Q: What does DFT-HSE06 give for Sc substituting for Zr in YZr3N4 [Pm-3m, no. 221] (1 of 12 replaced) (remark: doubtful)?
A: The ΔE_sub is -0.45 eV.

Task: estimate the sX-LDA result for Na substituting for Sr in SrZrPI [R3m, no. 160] (1 of 7 replaced) (remark: doubtful: the average over energy may be far from the value at the Fermi level itself, and can even change the other way).
Answer: density of electronic states g(E) within roughly 0.4 eV on either side of the Fermi level 0.446 states/eV per atom

Experimentally, undoped CaMoO4 (I41/a) has a band gap of 4.76 eV (single crystal, optical absorption edge).
Q: What does DD-PBE0 give for Ta substituting for Ca in powellite (CaMoO4) (1 of 4 replaced) (remark: doubtful: the moment doesn't fit the electron count, so bands are partly filled on this k-mesh)?
A: The theoretical maximum gap around the Fermi energy is 2.733 eV, the theoretical energy of the lowest unoccupied state relative to the highest occupied state is 0.000 eV, the net spin magnetic moment per cell is 2 μ_B and the maximum local spin moment is 0.498 μ_B.

Q: What does DFT-HSE06 give for ZrRhZnIn [F-43m, no. 216]?
A: The theoretical bandgap is 0.00 eV.

Task: estimate the DFT-r2SCAN result for the (10-10) facet of Nb2V3Al [P63/mmc, no. 194] (8.4 Å thick film).
Answer: density of electronic states g(E) within roughly 0.2 eV on either side of the Fermi level 1.142 states/eV per atom

Task: estimate the DFT-HSE06 result for the (001) facet of Pt8PdAl2 [C2/m, no. 12] (5.9 Å thick film).
Answer: density of electronic states g(E) within roughly 0.2 eV on either side of the Fermi level 0.459 states/eV per atom

Q: What does DFT-PBEsol give for S substituting for F (4-fold site) in Rb2KMnF6 [I4/m, no. 87] (1 of 18 replaced)?
A: The ΔE_sub is 3.67 eV.

Q: What does DFT-HSE06 give for Pb substituting for Bi in Y3Sc3RuBi2 [P31m, no. 157] (1 of 6 replaced)?
A: The ΔE_sub is 0.48 eV.